Calculated properties

BeBr2 (Ibam) was studied in PBE+D3(BJ), where its atomic volume equals 26.3 A^3/atom. As measured, it has a volume of 26.77 Å³/atom (diffraction).
NaScSn2O6 (C2/m) was studied in PBE, where its atomic volume equals 14.8 A^3/atom.